Computed values

vdW-DF-C09 run on MoTa2W4 (Cm, monoclinic), (010) facet, 4.5-Å-thick slab (remark: doubtful: it includes the strain energy of another functional's geometry) finished: surface energy = 3.60 J/m²
MS-B86bl run on ordered PtSe1.5Te0.5 (P21/m, monoclinic), two-dimensional structure, thickness of 2 layers finished: work function = 4.65 eV
SOGGA11 run on CoPt2Sc (P4/mmm, tetragonal) finished: density of states within about 0.4 eV of the Fermi level = 0.963 states/eV per atom, spin polarisation near the Fermi level = -65.28 %, largest spin moment on one atom = 1.532 μB
HSE06 run on HgSb2 (I41/amd, tetragonal), (110) facet, 8.2-Å-thick slab (remark: doubtful: it includes the strain energy of another functional's geometry) finished: surface energy = -0.04 J/m²
PBEsol run on CoMnRhSi (F-43m, cubic), (110) facet, 8.1-Å-thick slab finished: surface energy = 2.11 J/m²
HSE06+D3(BJ) run on Nb3S4 (P-3m1, trigonal), Sb on the Nb site (SbNb) (site 1 of 2), site fraction 1/12 finished: substitution energy = 4.94 eV
DD-PBE0 run on cubic BaO3Zr, Si on the O site (SiO), x_Si = 8.33% (remark: doubtful) finished: calculated widest gap near the Fermi level = 1.844 eV [observed: undoped BaO3Zr (cubic perovskite, Pm-3m): band gap = 5.3 eV]
HSE06 run on FeNiPt2 (I-4m2, tetragonal), (100) facet, 3.7-Å-thick slab (remark: doubtful) finished: work function = 4.77 eV
r²SCAN run on SeSn (I4/m, tetragonal), (110) facet, 12.1-Å-thick slab finished: calculated smallest direct gap = 1.594 eV [observed: bulk SeSn (Pnma): smallest direct gap = 1.3 eV]
HSE06 run on Hf5MnRh4 (P4/mmm), (110) surface, 6.8 Å film finished: net moment = 0.28 μB per atom
PBEsol run on Hf6N2O (P-31m, trigonal), neutral Hf monovacancy (VHf), 27-atom cell, μi = μi(pure element) finished: defect formation energy = 3.61 eV
r²SCAN run on Au12CuZn3 (Im-3m, cubic) finished: density = 16.44 g/cm³, mean distance to the nearest neighbour = 2.855 Å, lattice constant a = 8.093 Å, mean distance from Cu to its 12 nearest neighbours = 2.854 Å, mean distance from Zn to its 12 nearest neighbours = 2.864 Å
HSE06 run on YbNi2Ge2 (I4/mmm), (100) surface, 8.0 Å film finished: work function = 4.15 eV
r²SCAN run on K2NiPbN6O12 (Fm-3), neutral N vacancy, 44-atom cell, from the pure elements finished: defect formation energy = 1.26 eV
r²SCAN run on ordered CdS0.25Te0.75 (P-4m2, tetragonal), neutral S-on-Te antisite (STe) (site 1 of 2), periodic cell with 32 atoms finished: mean outward shift of the defect site's first shell of neighbours = -0.218 Å, largest shift of a host atom = 0.239 Å
HSE06 run on ordered Sn0.125Si0.875C (C2, monoclinic), neutral C monovacancy (VC) (site 3 of 4), 48-atom cell, μi = μi(pure element) (remark: doubtful: it includes the strain energy of another functional's geometry) finished: defect formation energy = 4.97 eV
PBEsol run on Be2Cd2S7Zn3 (Cm, monoclinic), neutral Be monovacancy (VBe) (site 1 of 2), 42-atom cell, μi = μi(pure element) (remark: doubtful) finished: defect formation energy = 4.32 eV
HSE06 run on Pb4SnTe5 (I4/mmm, tetragonal) finished: energy of formation = -0.43 eV per atom
optB88-vdW run on Ba2GaTe4 (P21/m, monoclinic), neutral H interstitial (H_i), periodic cell with 28 atoms (remark: doubtful) finished: density of states within about 0.4 eV of the Fermi level = 0.119 states/eV per atom
HSE06 run on ordered InTe0.5S0.5 (Pmn21, orthorhombic), (110) facet, 9.4-Å-thick slab finished: electron affinity = 3.91 eV
DD-r2SCANH run on ZnTe (F-43m), Ir substituting for Zn, 1 in 16 finished: calculated widest gap near the Fermi level = 1.314 eV, calculated gap between filled and empty levels = 1.314 eV, net spin moment of the cell = 3 μB, largest spin moment on one atom = 1.569 μB [observed: undoped ZnTe (F-43m): band gap = 2.39 eV (2 K)]
PET-OMAD-S+D3(BJ) (machine-learned potential) run on Hg3S4Se4Zn5 (Pm, monoclinic), neutral Hg-on-Zn antisite (HgZn) (site 2 of 5), 32-atom cell, μi = μi(pure element) finished: defect formation energy = 1.17 eV
r²SCAN run on NaSSbSe (P2/m, monoclinic) finished: energy of formation = -0.73 eV per atom
SOGGA run on CsMo3S3 (P63/m), Ti substituting for Mo, 1 in 12 (remark: doubtful: the moment doesn't fit the electron count, so bands are partly filled on this k-mesh) finished: net spin moment of the cell = 0.666 μB, largest spin moment on one atom = 0.201 μB